First-principles data

Crystal, Symmetry, Case, experiment, Functional, Remark, Average volume per atom [Å³ per atom]
Hf3S5Te, P3m1, -, -, rev-vdW-DF2, -, 23.2
SnCa2Ba, Cmcm, +1.6% biaxial strain in the (001) plane, -, MACE-MPA-0 (machine-learned potential), doubtful: it relaxed to a cell whose proportions differ from the given one's by over 8%, 40.6
MgB2GeO6, R-3, at 8 GPa, -, TM, -, 8.3
CuRu2Ti3, P4/mmm, +0.8% uniaxial strain along [001], -, PET-MAD-S 1.6 (machine-learned potential), -, 14.6
α-lead dioxide, -, -0.8% uniaxial strain along [001], unstrained PbO2 (Pbcn): volume = 13.49 Å³/atom (diffraction), GGA-PBEsol, -, 13.7
GaMgHf4N2, P-6m2, -, -, r2SCAN meta-GGA, -, 16.2
Hg3MgSeSTe2, Cm, -, -, GGA-PBEsol, doubtful: two programs disagree under PBEsol, 30.0
TcPb2O4, I4/mmm, -, -, r2SCAN meta-GGA, -, 14.1